Simulation summary

Si3N4, recoil event initiated on the nitrogen sublattice, β-Si3N4 structure, off the threefold axes, bonded to 3 Si, 182-atom cell at 0 K, kicked along [-0.03 -0.1 0.13 1], 60° from pointing at a bonded neighbour, on a line that passes 0.3 Å from the Si atom 3.4 Å ahead, one trajectory after a recoil of 56.3 eV by RPBE on r2SCAN geometries (remark: not checked against measurements) -> max. PE over trajectory frames (perfect lattice taken as zero) 40.01 eV
bare hexagonal La2O3(0001), C atom (in C3H9Si; bonded to 3 H and Si; one of 2 alike) of the adsorbed product of the step SiMe3(NMe2) → SiMe3* + NMe2*, coverage 0.83 per nm² by HSE06 ΔSCF on r2SCAN+rVV10 geometries (remark: not checked against measurements; the product may have lower forms; a little less sure, as it converged slowly) -> XPS chemical shift of C 1s with respect to C bonded to 3 H and one Si in gaseous (dimethylamino)trimethylsilane -0.77 eV
CHCCHCCH* → CHCCH* + CHC* on Al-terminated RuAl(100) by harmonic transition-state theory on rev-vdW-DF2 (remark: this method missed its lab check on barriers; no saddle was found on the path) -> decadic logarithm of the forward rate coefficient in s⁻¹ at 200 °C -3.9, decadic logarithm of the forward rate coefficient in s⁻¹ at 300 °C -0.7, decadic logarithm of the forward rate coefficient in s⁻¹ at 400 °C 1.5, 300 °C reverse rate constant per site at unit coverages, log10(k/s⁻¹) 6.4
NiAsSe (space group P2_13, no. 198) by DFT (r2SCAN) -> a 5.843 angstrom; vs measured: a = 5.847 Å (diffraction)
Si–O bond cleavage in SiF3-OSiH3 (a cluster model of SiO2) by H3PO4 in aqueous solution, 3 further explicit waters, etchant at 1 mol/L, associative path by PBE0-D3(BJ)/SMD//B3LYP-D4 (remark: this method missed its lab check; in ωB97M-V/SMD it lies below a neighboring minimum, so is no barrier from that side) -> relative Gibbs energy of TS1 (Si-O formation, 25 °C, separated reactants taken as zero) 25.8 kJ/mol, Gibbs free energy of TS3 (H transfer) relative to the separated reactants at 25 °C 17.8 kJ/mol
SiF3 on Si/Ti-terminated Ti5Si3(0001) by rev-vdW-DF2 (remark: this method missed its lab check; the program warned about an electronic state) -> formation energy referenced to gas-phase HF, SiH4 and H2 -5.49 eV
wurtzite GaN (space group P6_3mc, no. 186), P incorporated on the N sublattice next to a vacant N site, charge +3, atom: Ga with 2 N at 1.85 Å and 1 P at 2.17 Å, 2.2 Å from the defect by r2SCAN ΔSCF (remark: such values missed their lab check, which had only other elements) -> Ga 2p binding energy shift with respect to the pristine bulk 1.73 eV, Ga 2p BE shift due to initial-state effects, relative to the perfect lattice 2.14 eV, final-state contribution to the Ga 2p core-level shift relative to the perfect crystal -0.41 eV
the reaction IrO(acac)* → IrO* + acac* on Ir(111), acac: acetylacetonate by RPBE//rev-vdW-DF2 (remark: DFT didn't follow the whole path; the saddle is mainly another motion than the bond's breaking) -> ETS − EIS, with the adsorbed reactant as initial state 0.91 eV
the gas-phase dissociative ionization e⁻ + CH3 → CH2 + H⁺ + 2 e⁻ by B2GP-PLYP-D3(BJ)//ωB97X-D3(BJ) (remark: not checked against measurements) -> thermochemical threshold at 0 K 18.24 eV
bare TiN(100), reaction Mo(MeCp)(CO)2(NO) → Mo(MeCp)(CO)2* + NO* (Mo(MeCp)(CO)2(NO) = dicarbonyl(methylcyclopentadienyl)(nitrosyl)molybdenum), 1.16 nm² cell by r2SCAN+rVV10 (remark: a structure isn't fully relaxed) -> atoms-in-molecules (AIM) charge of the reacting Ti atom at the transition state 1.95 e, atoms-in-molecules (AIM) charge of the reacting Mo atom at the transition state 1.47 e, atoms-in-molecules (AIM) charge of the reacting N atom at the transition state -0.52 e
gaseous W(SiH2Br)Br4 by ωB97M-V//ωB97X-D3(BJ) -> lowest-energy spin multiplicity 2
gaseous Co(O)H, name: hydridooxocobalt by binary-encounter-Bethe (BEB) theory on Hartree-Fock orbitals with an ωB97M-V threshold (remark: not checked against measurements; Hartree-Fock's electronic state may differ from DFT's) -> peak electron-impact TICS 4.64 Å², position of the maximum in the electron ionisation cross-section 94 eV